Crystal  Symmetry  Case  Theory  Remark  Result  measured
MgLa2TiO6  P21/c  -1.6% uniaxial strain along [100]  CHGNet 0.3.0 (machine-learned potential)  -  V/N 12 Å³/atom  unstrained MgLa2TiO6 (P21/c): volume = 12.10 Å³/atom (diffraction)
Ni<sub>3</sub>Cu<sub>3</sub>Sn<sub>2</sub>  R3m  -  DFT (r2SCAN)  -  lattice parameter a 4.210 Å; lattice constant c 20.73 Å; ρ<sub>calc</sub> 9.456 g/cm^3; mean distance to the closest neighbouring atom 2.556 Å; shortest center-to-vertex distance in the Cu coordination polyhedron 2.539 Å; largest Cu–ligand distance in the first coordination shell 3.008 Å  -
Ta<sub>3</sub>Nb<sub>3</sub>CN<sub>2</sub>  P3m1  -2.25% isotropic strain within the (0001) plane  DFT-PBEsol  -  relative change in the (0001) interplanar spacing 1.948 %  -
CdHgZn<sub>2</sub>S<sub>4</sub>  P3m1  -1% isotropic strain within the (10-10) plane  SevenNet-l3i5+D3(BJ) (machine-learned potential)  without LO-TO splitting  maximum zone-center phonon frequency (no LO-TO splitting) 334 cm⁻¹  -
PtCuOSe  R3m  -1% biaxial strain in the (10-10) plane  DFT-PBEsol  -  electronic density of states near the Fermi level (within about 0.2 eV) 0.616 states/eV per atom; strain energy 1.244 meV/atom; mean in-plane stress (negative in compression) -1.459 GPa  -
ordered W<sub>0.5</sub>Mo<sub>0.5</sub>O<sub>3</sub>  P4cc  -1% isotropic strain within the (100) plane  DFT-PBEsol  -  lattice constant c 7.894 Å; ρ<sub>calc</sub> 5.893 g/cm^3; mean distance to the closest neighbouring atom 1.812 Å; largest W–ligand distance in the first coordination shell 1.898 Å; relative change in the (100) interplanar spacing 0.234 %  -
Ta<sub>3</sub>VS<sub>10</sub>  P4mm  pressurized to 3 GPa  SevenNet-0 (machine-learned potential)  -  V/N 32 Å³/atom  -
half-Heusler LuNiBi  -  -  DFT-PBEsol  -  polycrystalline longitudinal elastic wave velocity v<sub>l</sub> 3.814 km/s; transverse acoustic velocity v<sub>T</sub> in polycrystalline form 2.197 km/s; Debye temperature Θ<sub>D</sub> from the average sound velocity 263.5 K  -
HfTaTi<sub>2</sub>Si<sub>4</sub>  Pmm2  -  PET-OMat-S (machine-learned potential)  -  V/N 16 Å³/atom  -
MgZnO2  P-4m2  -0.5% biaxial strain in the (001) plane  DFT-PBE  -  V/N 12 Å³/atom  -
HfSnSe4  I41/a  -  PET-OMAD-S (machine-learned potential)  -  V/N 24 Å³/atom  -
IrCuAl<sub>2</sub>  Cmmm  -  SevenNet-l3i5 (machine-learned potential)  -  V/N 16 Å³/atom  -
ZnSiSb<sub>2</sub>  P4/mmm  constrained to the ZnSiBi<sub>2</sub> lattice  DFT (r2SCAN)  -  electronic density of states near the Fermi level (within about 0.2 eV) 0.479 states/eV per atom  -
SnGeSiSe<sub>6</sub>  P2  +0.8% isotropic strain within the (100) plane  DFT-PBEsol  -  lattice parameter a 6.800 Å; cell parameter along the b axis 7.653 Å; lattice constant c 7.016 Å; ρ<sub>calc</sub> 3.603 g/cm^3; mean distance to the closest neighbouring atom 2.354 Å; shortest center-to-vertex distance in the Ge coordination polyhedron 2.381 Å  -
HfGe<sub>4</sub>SiN<sub>8</sub>  C2/m  uniaxial strain ∥ [001]: -0.75%  DFT-PBEsol  -  V/N 10 Å³/atom  -
hexagonal rhenium diboride  -  uniaxial strain ∥ [1-100]: +2%  PET-OMat-S (machine-learned potential)  -  lowest zone-center optical phonon frequency (negative if imaginary) 147.3 cm⁻¹  -
magnesium germanium nitride (MgGeN<sub>2</sub>)  R3m  -  DFT-PBEsol  -  V/N 12 Å³/atom  -
CuPt-ordered Ga2SbAs  R3m  -  DFT-PBE  -  V/N 27 Å³/atom  -
ordered Hf<sub>0.5</sub>Zr<sub>0.5</sub>C  P4/nmm  -  DFT (r2SCAN)  -  electronic density of states near the Fermi level (within about 0.2 eV) 0.123 states/eV per atom  -
half-Heusler LuPtBi  F-43m  -  DFT (r2SCAN)  -  V/N 24 Å³/atom  -
ordered Ge<sub>0.25</sub>Si<sub>0.75</sub>  C2/m  uniaxial strain ∥ [100]: +0.75%  HSE06@PBE  -  calculated direct gap E<sub>g</sub>,dir 1.408 eV  -
Sn2STe  P4/mmm  at 2 GPa  RPBE  -  V/N 29 Å³/atom  -
Cd2SnGeO6  R3  +1% biaxial strain in the (0001) plane  DFT (r2SCAN)  -  calculated bandgap 1.1 eV  -
YSc<sub>2</sub>N<sub>3</sub>  Immm  ε = +1% along [100], all other strain components zero  DFT (r2SCAN)  -  lowest zone-center optical phonon frequency (negative if imaginary) 139.3 cm⁻¹  -